{"compound": "La8CoRhAu2", "space_group": "P2/m", "method": "r²SCAN", "atomic volume [A^3/atom]": 31.6}
{"compound": "Sr2Ni2As2N", "space_group": "C2/m", "method": "r²SCAN", "atomic volume [A^3/atom]": 18.9}
{"compound": "Eu2CdZn", "space_group": "P4/mmm", "method": "r²SCAN", "atomic volume [A^3/atom]": 27.7}
{"compound": "Rb2TlAlAs2", "space_group": "Ibam", "method": "r2SCAN+rVV10", "atomic volume [A^3/atom]": 31.0}
{"compound": "indium vanadate (InVO4)", "space_group": "C2/m", "method": "r²SCAN", "atomic volume [A^3/atom]": 13.1, "experimental value": "InVO4 (Cmcm): volume 13.53 Å³/atom (diffraction)"}
{"compound": "AgCuIn2Sn2S8", "space_group": "Imm2", "method": "r²SCAN", "atomic volume [A^3/atom]": 21.7}
{"compound": "LaRh2Bi", "space_group": "Pnma", "method": "r²SCAN", "atomic volume [A^3/atom]": 21.6}
{"compound": "Ba4U3O10", "space_group": "C2", "method": "r2SCAN+U", "atomic volume [A^3/atom]": 18.4}
{"compound": "LaMg2Pd2Sn2", "space_group": "R-3m", "method": "r²SCAN", "atomic volume [A^3/atom]": 22.0}
{"compound": "LaRh6Bi4", "space_group": "P-6m2", "method": "r²SCAN", "atomic volume [A^3/atom]": 19.9}
{"compound": "CaCd2TeO6", "space_group": "P2_1/c", "method": "r²SCAN", "atomic volume [A^3/atom]": 12.7}
{"compound": "CePuAs2", "space_group": "P4/mmm", "method": "r2SCAN+rVV10", "atomic volume [A^3/atom]": 26.9}